Simulation summary

Task: estimate the r2SCAN+U result for orthorhombic La2CoO4 (space group Cmce).
Answer: calculated direct gap Eg^dir 2.54 eV

Task: estimate the r2SCAN+DMFT at 600 K with a fixed double counting, paramagnetic result for kagome Fe3Sn2 (space group R-3m).
Answer: DMFT gap in the paramagnetic phase 0.0 eV, maximum root-mean-square z component of the instantaneous local moment in DMFT 2.26 μB and maximum persistent local moment μ_loc (one Cartesian component, paramagnetic DMFT) 1.64 μB

Q: What does diffusion Monte Carlo on cohesion (with LDA's fixed nodes, against r2SCAN) give for cubic Ca3AsN?
A: The DMC correction to the cohesive energy is -0.23 eV atom⁻¹.

Task: estimate the r2SCAN+U result for SrCuO2 (space group Cmcm).
Answer: rigidity modulus 48 GPa and modulus of elasticity 125 GPa

Task: estimate the r2SCAN+rVV10 result for CON6 (space group Pnma).
Answer: ΔEf 0.31 eV atom⁻¹

Q: What does r²SCAN give for Fe5Co (space group Cmmm)?
A: The cell volume per atom is 11.6 Å^3/atom.

Task: estimate the GGA-PBEsol result for Nb2Cr2C3 (space group P4/mmm).
Answer: maximum on-site magnetic moment 1.12 μB, saturation magnetic polarisation Js 0.00 T, magnitude of the spin polarization at the Fermi level 0.00 % and magnetic energy difference ΔE = E_other − EFM (lowest-energy other order) -11 meV per magnetic atom

Q: What does r²SCAN give for MgHfO3(10-14) surface (space group R3c) (remark: may be polar)?
A: The γ_surf is 1.92 J/m^2.

Task: estimate the r²SCAN result for Sr3ZnSb2O9(10-11) surface (space group P-3m1).
Answer: γ_surf 1.13 J/m^2

Task: estimate the r²SCAN result for the (101) surface of LaAgNb2O7 (space group P4/mmm).
Answer: γ_surf 0.79 J/m^2

Q: What does r²SCAN give for MnCo2Ga3 (space group P4/mmm)?
A: The density is 8.52 g/cm³, the energy relative to competing phases is 51 meV/atom, the cohesive energy (E_coh) is 3.71 eV atom⁻¹ and the D(EF) is 0.44 per eV per atom.

Task: estimate the r²SCAN result for LiPtAl2(331) surface (space group Fm-3m).
Answer: workfunction 3.72 eV

Task: estimate the r²SCAN result for Lu2Co3Ru (space group R-3m) (spin-restricted).
Answer: density 11.79 g/cm³, cohesive energy (E_coh) 4.98 eV atom⁻¹ and D(EF) 1.194 per eV per atom

Task: estimate the GGA-PBEsol result for Sc3RhC4 (space group C2/m) (compare: mixture).
Answer: V_PBEsol 11.31 Å^3/atom and PBEsol formation energy -0.578 eV atom⁻¹
Experimentally, it has a volume of 11.55 Å³/atom (diffraction).

Q: What does r²SCAN give for Fe5Co4Ge (space group C2/m)?
A: The maximum on-site magnetic moment is 3.04 μB, the saturation magnetic polarisation Js is 2.08 T, the magnitude of the spin polarization at the Fermi level is 4 % and the magnetic energy difference ΔE = E_other − EFM (lowest-energy other order) is 141.9 meV per magnetic atom.

Task: estimate the r²SCAN result for Mn5Ge3(11-22) surface (space group P6_3/mcm).
Answer: workfunction 4.27 eV

Q: What does r²SCAN give for the (10-2) facet of sibirskite (CaBO2(OH))?
A: The ionization energy is 6.04 eV.

Q: What does HSE give for C2S4O6F4 (space group P2_1/c)?
A: The calculated band-gap energy is 4.60 eV.

Q: What does r2SCAN+rVV10 give for cubic antiperovskite Mg3SbN?
A: The density is 4.26 g/cm³, the energy relative to competing phases is -57 meV/atom and the cohesive energy (E_coh) is 3.39 eV atom⁻¹.

Task: estimate the r²SCAN result for MnCo5Ga2 (space group I4/mmm) (remark: the magnetic order is undecided).
Answer: maximum on-site magnetic moment 3.26 μB, saturation magnetic polarisation Js 1.31 T, magnitude of the spin polarization at the Fermi level 40 % and magnetic energy difference ΔE = E_other − EFM (lowest-energy other order) 4 meV per magnetic atom

Task: estimate the r²SCAN result for MnNi4 (space group I4/m).
Answer: ΔEf -0.11 eV atom⁻¹

Task: estimate the r²SCAN result for LiCaP (space group Pnma).
Answer: ΔEf -1.20 eV atom⁻¹

Q: What does r²SCAN give for Sc5GeS4 (space group I4/m)?
A: The rigidity modulus is 63 GPa and the modulus of elasticity is 156 GPa.

Q: What does r²SCAN give for Al2SnO5 (space group Pnnm)?
A: The cell volume per atom is 12.5 Å^3/atom.

Q: What does r²SCAN give for Al2PN (space group R-3m)?
A: The cell volume per atom is 15.7 Å^3/atom.

Q: What does r²SCAN give for double perovskite Sr2NdRuO6(10-1) surface?
A: The γ_surf is 1.15 J/m^2.

Q: What does diffusion Monte Carlo on cohesion (with LDA's fixed nodes) give for LiP (space group P2_1/c)?
A: The E_coh (DMC) is 3.07 eV atom⁻¹.

Task: estimate the r²SCAN result for ZnAl4As4Se (space group Pmn2_1).
Answer: density 4.01 g/cm³, energy relative to competing phases 1 meV/atom and cohesive energy (E_coh) 3.65 eV atom⁻¹

Task: estimate the r2SCAN+rVV10 result for Cd3Se2S (space group P3m1).
Answer: magnetic moment 0.00 μ_B/atom

Task: estimate the r²SCAN result for Hf2Zn (space group I4/mmm).
Answer: density 11.98 g/cm³, energy relative to competing phases -14 meV/atom, cohesive energy (E_coh) 4.93 eV atom⁻¹ and D(EF) 0.67 per eV per atom

Q: What does HSE give for Ba4BiAsO (space group I4mm)?
A: The calculated band-gap energy is 1.12 eV.

Task: estimate the r²SCAN result for Ca7Ge3N2 (space group Cmmm).
Answer: density 3.28 g/cm³, energy relative to competing phases -8 meV/atom, cohesive energy (E_coh) 3.84 eV atom⁻¹ and D(EF) 0.16 per eV per atom